Computed values

Formula; Symmetry; System; Method; Remark; Result; experiment
WMoS2Se2; No. 156; -; PBEsol+DMFT; -; computed bandgap 0.85 eV; WMoS2Se2 (alloy, P63/mmc): optical gap 1.74 eV (nanostructure, UV-Vis absorbance)
C18H14O2S2; No. 2; -; rVV10; -; computed minimum direct band gap 1.044 eV; -
2H-YCuO2; -; -; HSE06; -; "computed minimum direct band gap 4.101 eV; hole conductivity effective mass (directional harmonic mean) 2.769 m_e"; -
Ir6CoNi; No. 12; 120° spin spiral; PBEsol; -; electronic density of states near the Fermi level (within about 0.4 eV) 1.222 states/eV per atom; -
C6HBr2N3O6; No. 5; -; rVV10; doubtful; hole conductivity effective mass (directional harmonic mean) 2.922 m_e; -
SnGeTe3; P-31m; -1% biaxial strain in the (0001) plane; MGGAC; -; electronic density of states near the Fermi level (within about 0.2 eV) 0.321 states/eV per atom; -
Ba2MnB2O6; No. 12; spins antiparallel between neighbouring (010) planes; LDA+U; doubtful: it includes the strain energy of another functional's geometry; energy relative to the FM-initialized state -4.44 meV per Mn atom; -
CaRuPb2O6; R-3; +1.5% uniaxial strain along [1-100]; HSE06; -; "electronic density of states near the Fermi level (within about 0.2 eV) 0.182 states/eV per atom; spin polarization around the Fermi energy 99.84 %; maximum spin magnetic moment on a single atom 1.539 Bohr magnetons"; -
PdGeTe3; No. 12; -; rev-vdW-DF2; -; computed bandgap 0.00 eV; -
B4AlP3Sb2; No. 44; -; SG4; -; computed bandgap 0.00 eV; -
Ir2ZnAl; No. 131; -; WC; doubtful: it includes the strain energy of another functional's geometry; ΔE relative to the Fm-3m configuration 4.577 meV atom⁻¹; -
Cr2Pt2AgAu3; No. 69; -; r2SCAN+rVV10; -; net magnetic moment μ 1.04 μB per atom; -
ordered Al0.8Ga0.2As; No. 82; -; LDA; -; computed bandgap 1.33 eV; -
C6H10Cl4N4Sn; No. 2; -; HSE06+D3; -; computed bandgap 2.53 eV; -
Ca3NiMnO6; No. 167; (11-20) biaxial strain, ε_∥ = -3.6%, ε_⊥ = 0; MACE-MPA-0 (machine-learned potential); not the ground state; "energy difference ΔE with respect to the unstrained lattice 30.70 meV atom⁻¹; average in-plane stress (tensile positive) -12.73 GPa"; -
In3PtAu2; No. 123; lattice fixed to that of Mg3PtAu2; PBEsol; -; electronic density of states near the Fermi level (within about 0.2 eV) 0.264 states/eV per atom; -
Ta3Rh5; Cmmm; -1.2% biaxial strain in the (010) plane; PBEsol; -; "electronic density of states near the Fermi level (within about 0.2 eV) 0.825 states/eV per atom; energy difference ΔE with respect to the unstrained lattice 5.604 meV atom⁻¹; average in-plane stress (tensile positive) -4.950 GPa"; -
Sr4Cd3Ga; Pmm2; -; r2SCAN+SOC; -; electronic density of states near the Fermi level (within about 0.2 eV) 0.832 states/eV per atom; -
Ba2AlO4; No. 139; -; SCAN+rVV10; -; electronic density of states near the Fermi level (within about 0.2 eV) 1.028 states/eV per atom; -
UFe2P2; No. 129; (001) biaxial strain, ε_∥ = +1.5%, ε_⊥ = 0; PBEsol+SOC; -; "electronic density of states near the Fermi level (within about 0.2 eV) 1.287 states/eV per atom; maximum spin magnetic moment on a single atom 0.125 Bohr magnetons; largest single-atom μ_orb (magnitude) 0.166 Bohr magnetons"; -
C12H10Cl2HgN2O4; P-1; at 0.5 GPa; HSE06+D3; -; "first-shell N bond distance (max.) 1.333 Å; relative volume variation -4.176 %"; -
CaNi2AlGa; I-4m2; -; HSE06; doubtful: it includes the strain energy of another functional's geometry; formation energy from the elements -0.39 eV atom⁻¹; -
Cr2Ru; No. 164; -; rVV10; doubtful; "electronic density of states near the Fermi level (within about 0.2 eV) 1.178 states/eV per atom; spin polarization around the Fermi energy 55.95 %; maximum spin magnetic moment on a single atom 1.554 Bohr magnetons"; -
In3GaP4; I-42m; -; PBEsol; -; bulk modulus B 71 GPa; -